First-principles data

## Cd7STe6 (I-4m2)
PBEsol results
calculated direct band gap: 0.576 eV

## monoclinic PtSeS (#6), Pm order with 50% unlike pairs
HSE06+D3 results
calculated direct band gap: 1.471 eV
E − E(P2/m order, 67% unlike pairs): 5.020 meV per atom

## LuAgMo2O8 (P-3m1), at 5 GPa
N12-SX results
calculated direct band gap: 4.529 eV
experimental value: LuAgMo2O8 (scheelite-type, I41/a) at ambient pressure: band gap = 3.08 eV

## Ba2BiTaO6 (R-3)
HSE06@PBE results
calculated direct band gap: 3.692 eV
experimental value: Ba2BiTaO6 (R-3): band gap = 3.2 eV (film, 40 nm, optical absorption)

## rhombohedral SnNBr (#166)
DSH results
calculated direct band gap: 2.006 eV

## tetragonal ZrSnS4 (#115)
GW (G0W0@PBEsol) results
calculated direct band gap: 1.832 eV

## orpiment (arsenious sulfide) (#14), -3.6% uniaxial strain along [001]
GW (G0W0@HSE06) results
calculated direct band gap: 3.318 eV
experimental value: unstrained As2S3 (phase not stated): smallest direct gap = 2.9 eV (single crystal, 10 K, strong direct-transition edge, optical absorption)

## Sc2OS2 (P4/nmm), +2.4% biaxial strain in the (001) plane
HSEsol results
calculated direct band gap: 0.880 eV